1. tetragonal K2SrSnS4 in #121, biaxially strained by -1.5% in the (001) plane: r²SCAN+D3(BJ) theoretical Eg 2.89 eV
2. orthorhombic Al3NP2 in #44: r²SCAN+D3(BJ) theoretical Eg 0.69 eV
3. hexagonal niobium(II) sulfide in #187, biaxially strained by +2% in the (10-10) plane: N12-SX theoretical Eg 0.00 eV
4. hexagonal V2GeN in #194, in the Ti2GeN lattice: rev-vdW-DF2 theoretical Eg 0.00 eV [measured: unstrained V2GeN (P63/mmc): band gap = 0 eV (metallic, no gap)]
5. Ni4In5Sn3 in P-43m: HISS theoretical Eg 0.00 eV
6. orthorhombic AuSbS3 in #36: HSE06+D3(BJ) theoretical Eg 0.85 eV
7. rhombohedral Ta4W in #166: HSE03 theoretical Eg 0.00 eV
8. trigonal Cd5SnS4Te2 in #156: LAK theoretical Eg 0.64 eV